| Compound | Space group | Case | Method | Remark | Result | measured |
|---|---|---|---|---|---|---|
| ZnGeTe2 | R-3m | - | DFT (LDA) | - | density of states within about 0.2 eV of the Fermi level 0.306 states/eV per atom; mean Fermi velocity 8.044 10⁵ m/s; shear modulus (Hill average) 28.94 GPa; Young's modulus (Hill average) 75.25 GPa; elastic constant C11 98.72 GPa; elastic constant C12 42.46 GPa | - |
| InBiNb2S4Se4 | - | sheet | DFT-r2SCAN | doubtful | ionization energy 5.91 eV | - |
| rhombohedral PbZnSeTe | R3m | - | MACE-MPA-0 (machine-learned potential) | - | volume 34.5 Å³/atom | - |
| hexagonal PbBi | P6̄m2 | - | TPSS | doubtful: it includes the strain energy of another functional's geometry | energy of formation 0.00 eV/atom | - |
| orthorhombic MgZn₂O₃ | Cmc2₁ | under biaxial strain of +3% in the (001) plane | DFT-PBE | - | mean electron mass 0.23 m_e | - |
| cubic BaSnO₃ | Pm3̄m | - | DFT-HSE06 | - | calculated smallest direct gap 2.449 eV | smallest direct gap = 3.1 eV (cubic perovskite, single crystal, optical transmission) |
| tetragonal BaTi₃O₆ | P4/mmm | - | DFT (LDA) | - | density of states within about 0.2 eV of the Fermi level 0.564 states/eV per atom; spin polarisation near the Fermi level 69.29 %; largest spin moment on one atom 0.924 μB | - |
| TlInS₂-III | - | under biaxial strain of +2% in the (112̄0) plane | WC | - | volume 24.3 Å³/atom | unstrained TlInS2 (P63/mmc): volume = 23.63 Å³/atom (diffraction) |
| rock-salt HfN | Fm3̄m | - | DFT-PBEsol | - | density of states within about 0.2 eV of the Fermi level 0.302 states/eV per atom; mean Fermi velocity 10.94 10⁵ m/s | - |
| ScGaO3 | Cm | - | RPBE | - | calculated band gap 2.83 eV | - |
| NbTaN2 | P-6m2 | P-6m2 order with 62% unlike pairs | DFT-r2SCAN | - | density 11.56 g/cm³; mean distance to the nearest neighbour 2.227 Å; lattice constant a 5.893 Å; lattice constant c 5.767 Å | - |
| sillimanite (Al₂SiO₅) | Pnma | - | DFT-PBE | - | calculated band gap 4.96 eV | band gap = 9.1 eV (single crystal, XPS valence edge plus core-level electron energy loss onset) |